Computed values

When O₄SiSn (Cmmm) (under 8 GPa) is calculated with DFT-PBE, the unit-cell edge length a is 6.255 Å, the lattice parameter b is 6.412 Å, the c-axis length is 2.951 Å, the density ρ is 5.914 g/cm^3, the mean distance to the closest neighbouring atom is 1.833 Å and the smallest first-neighbour distance of tin is 2.018 Å. When HfO₈TiW₂ (Cmm2) (-0.75% biaxial strain parallel to (001)) is calculated with DFT-PBE, the unit-cell edge length a is 6.807 Å, the lattice parameter b is 6.827 Å, the c-axis length is 5.981 Å, the density ρ is 8.628 g/cm^3, the mean distance to the closest neighbouring atom is 1.985 Å and the smallest first-neighbour distance of titanium is 1.980 Å. We ran DFT-PBEsol on AgAlSeS (I212121) (-1% biaxial strain in the (001) plane) and found that its unit-cell edge length a is 5.628 Å, its lattice parameter b is 5.785 Å, its c-axis length is 10.90 Å, its density ρ is 4.601 g/cm^3, its mean distance to the closest neighbouring atom is 2.358 Å and its smallest first-neighbour distance of aluminum is 2.274 Å. We ran DFT-PBE on MoO₉W₂ (P-3m1) (+3.6% biaxial strain parallel to (0001)) and found that its unit-cell edge length a is 5.609 Å, its c-axis length is 6.359 Å, its density ρ is 5.824 g/cm^3, its mean distance to the closest neighbouring atom is 1.933 Å, its smallest first-neighbour distance of tungsten is 1.937 Å and its maximum distance from W to its first-shell neighbors is 1.938 Å. When Ag₂S (Cmcm) (under uniaxial strain of +3% in the [100] direction) is calculated with DFT-PBEsol, the unit-cell edge length a is 4.791 Å, the lattice parameter b is 6.779 Å, the c-axis length is 7.066 Å, the density ρ is 7.173 g/cm^3, the mean distance to the closest neighbouring atom is 2.431 Å and the smallest first-neighbour distance of silver is 2.392 Å. In the lab, unstrained Ag2S (P21/c) shows a density of 7.326 g/cm³ (298 K). When ReS₈V₃ (P-6m2) (under 1.5 GPa) is calculated with PBE+D3(BJ), the unit-cell edge length a is 3.126 Å, the c-axis length is 22.68 Å, the density ρ is 5.153 g/cm^3, the mean distance to the closest neighbouring atom is 2.347 Å and the average distance from the V site to its 6 nearest neighbors is 2.334 Å. We ran DFT (LDA) on Hf₂NbO₈Ti (Cmm2) and found that its unit-cell edge length a is 6.650 Å, its lattice parameter b is 6.697 Å, its c-axis length is 6.182 Å, its density ρ is 7.548 g/cm^3, its mean distance to the closest neighbouring atom is 1.994 Å and its smallest first-neighbour distance of niobium is 1.970 Å. When Zr2V3W4Mo (Cmm2) (+3% uniaxial strain along [010]) is calculated with DFT (r2SCAN), the unit-cell edge length a is 3.124 Å, the lattice parameter b is 4.738 Å, the c-axis length is 21.99 Å, the density ρ is 11.90 g/cm^3, the mean distance to the closest neighbouring atom is 2.610 Å and the smallest first-neighbour distance of vanadium is 2.518 Å. We ran rev-vdW-DF2 on MoS₄V (P-6m2) and found that its unit-cell edge length a is 3.164 Å, its c-axis length is 12.07 Å, its density ρ is 4.365 g/cm^3, its mean distance to the closest neighbouring atom is 2.380 Å, its smallest first-neighbour distance of vanadium is 2.352 Å and its maximum distance from V to its first-shell neighbors is 2.352 Å. When Ga₄SSe₂Te (Cm) (-2.4% biaxial strain parallel to (001)) is calculated with rev-vdW-DF2, the unit-cell edge length a is 10.65 Å, the lattice parameter b is 6.195 Å, the c-axis length is 7.678 Å, the density ρ is 5.287 g/cm^3, the mean distance to the closest neighbouring atom is 2.517 Å and the smallest first-neighbour distance of selenium is 2.447 Å. When S₂SeTe₃Zn₆ (P31m) (-1.6% biaxial strain parallel to (0001)) is calculated with DFT-PBEsol, the unit-cell edge length a is 6.933 Å, the c-axis length is 6.753 Å, the density ρ is 5.425 g/cm^3, the mean distance to the closest neighbouring atom is 2.404 Å, the smallest first-neighbour distance of zinc is 2.309 Å and the maximum distance from Zn to its first-shell neighbors is 2.623 Å. When Ba₃S₆Y₂ (I4/mmm) is calculated with DFT-PBEsol, the unit-cell edge length a is 5.116 Å, the c-axis length is 24.80 Å, the density ρ is 4.002 g/cm^3 and the mean distance to the closest neighbouring atom is 2.708 Å. We ran DFT-PBE on ramsdellite MnO₂ and found that its unit-cell edge length a is 9.290 Å, its lattice parameter b is 2.870 Å, its c-axis length is 4.599 Å, its density ρ is 4.709 g/cm^3 and its mean distance to the closest neighbouring atom is 1.890 Å. Experiment gives MnO2 (Pnma) a = 9.32, b = 2.85, c = 4.46 Å (diffraction, on the paper's own axes) and a density of 4.83 g/cm³ (ramsdellite, measured specific gravity). We ran PBE+U on F₁₈MnNa₆Ti₂ (P-3m1) and found that its unit-cell edge length a is 9.644 Å and its c-axis length is 4.715 Å. We ran DFT-PBE on alpha-N₄Si₃ (-2.25% biaxial strain parallel to (0001)) and found that its unit-cell edge length a is 7.634 Å, its c-axis length is 5.736 Å, its density ρ is 3.219 g/cm^3, its mean distance to the closest neighbouring atom is 1.722 Å, its smallest first-neighbour distance of silicon is 1.714 Å and its maximum distance from Si to its first-shell neighbors is 1.750 Å. As measured, unstrained N4Si3 (α, P31c) has a = 7.752, c = 5.62 Å (wool, X-ray diffraction) and a density of 3.2 g/cm³ (300 K). When La₃N₃O₄Ti₂ (I-4m2) (under uniaxial strain of -1% in the [001] direction) is calculated with DFT-PBEsol, the unit-cell edge length a is 3.916 Å, the c-axis length is 20.32 Å, the density ρ is 6.589 g/cm^3, the mean distance to the closest neighbouring atom is 2.123 Å, the smallest first-neighbour distance of nitrogen is 1.908 Å and the maximum distance from N to its first-shell neighbors is 1.962 Å.